At the r2SCAN+rVV10 level, tetragonal Al1 Au6 Mo1 (P4/mmm) (remark: not the ground state) shows a formation energy of 0.12 eV/atom. According to r2SCAN+D3(BJ), ramsdellite TiO₂ (Pnma) has a mean electronic relative permittivity of 5.729 and a long-wavelength refractive index (mean over directions) of 2.393. In the lab, TiO2 (P42/mnm) shows an electronic permittivity of 6.34 (average over crystal directions). In the lab, TiO2 (anatase, I41/amd) shows a refractive index of 2.52 (mean index). At the hybrid DFT (HSE06) level, orthorhombic Al1 Cu1 Mg1 (Imma) shows a volume of 15.9 Å³/atom. According to PET-OMAD-S (machine-learned potential), tetragonal As3 Ga2 In1 (I4̄m2) has a formation energy of -0.26 eV/atom. According to PBEsol+SOC, MnRh2Al3 (P4/mmm) (-1.5% biaxial strain in the (001) plane) has a density of states within about 0.2 eV of the Fermi level of 0.317 states/eV per atom, a largest spin moment on one atom of 2.337 μB and a largest orbital moment on one atom, in size of 0.033 μB. At the DFT (r2SCAN) level, monoclinic Cd1 Cu2 Ge1 Se1 Te3 (Cm) shows a formation energy of -0.27 eV/atom. At the hybrid DFT (HSE06) level, PrGaSe2 (Pm) shows a magnetic moment of 0.50 μB/atom. According to DFT (LDA), cubic Co1 Ge1 Ir1 Mn1 (F4̄3m) has a magnetic moment of 1.26 μB/atom.